Simulation summary

zeta-niobium(V) oxide; DFT-r2SCAN; volume: 12 Å³ per atom [experiment: volume 11.91 Å³/atom (diffraction)]